Computed values

LiSrAlF$_{6}$ (LiSAF) by revPBE -> elastic constant C33 88.2 GPa, elastic constant C44 34.9 GPa, elastic constant C66 28.4 GPa
monoclinic Na$_{2}$Ti$_{3}$O$_{7}$ (P2$_{1}$/m, monoclinic) by r2SCAN0 -> calculated least direct gap 6.04 eV [experiment: optical gap = 3.7 eV (pristine, undoped, UV-vis diffuse reflectance)]
millerite (NiS) (R3m), on the r2SCAN structure by RPA -> formation energy -0.37 eV/atom [experiment: formation enthalpy = -82 kJ/mol (millerite, 298.15 K)]
filled skutterudite PrFe$_{4}$P$_{12}$ by r2SCANh -> elastic constant C33 357 GPa, elastic constant C44 130 GPa, elastic constant C66 130 GPa
B20 PtAl by revPBE -> volume 15.0 Å³/atom
orthorhombic CsCuZrS$_{3}$ (Cmcm, orthorhombic), with r2SCAN cell and atomic positions by CAM-B3LYP -> calculated band gap 4.19 eV [experiment: band gap = 1.42 eV (diffuse reflectance)]
monoclinic Na$_{2}$B$_{8}$O$_{13}$ (P2$_{1}$/c, monoclinic) by optB86b-vdW -> lattice constant a 8.348 Å, lattice constant b 17.787 Å, lattice constant c 6.508 Å, cell angle β 97.92 degrees
monoclinic Cu$_{6}$Sn$_{5}$ by DFT (PBE) -> lattice constant a 11.142 Å, lattice constant b 7.386 Å, lattice constant c 9.935 Å, cell angle β 98.51 degrees [experiment: a = 11.022, b = 7.282, c = 9.827 Å (on the paper's own axes)]
spinel MgCr$_{2}$O$_{4}$ by vdW-DF2 -> formation energy -2.61 eV/atom [experiment: formation enthalpy = -1784 kJ/mol (298.15 K, assessed experimental thermochemistry)]
triclinic CsCuS$_{6}$ (P-1, triclinic) by LAK -> formation energy -0.43 eV/atom
wurtzite BeO (P6$_{3}$mc, hexagonal), with r2SCAN cell and atomic positions by HSE06 hybrid DFT (remark: on the structure from r²SCAN) -> electronic permittivity 2.94 [experiment: electronic permittivity = 3 (optical dielectric constant)]
tetragonal Ba$_{3}$InS$_{4}$Cl (I4/mcm, tetragonal) by BEEF-vdW -> calculated band gap 2.94 eV
cubic Er$_{3}$Al$_{5}$O$_{12}$ (Ia-3d, cubic) by vdW-DF2 -> formation energy -3.66 eV/atom
orthorhombic CaMn$_{2}$O$_{4}$ (Pbcm, orthorhombic) by DFT-LDA (remark: in its own antiferromagnetic order) -> magnetic moment 0.00 μB/atom
gray As (R-3m) by vdW-DF3-opt2 -> bulk modulus 48 GPa [experiment: bulk modulus = 59 GPa]
Cr$_{2}$GeC MAX phase by BEEF-vdW -> elastic constant C33 311 GPa, elastic constant C44 102 GPa, elastic constant C66 74.9 GPa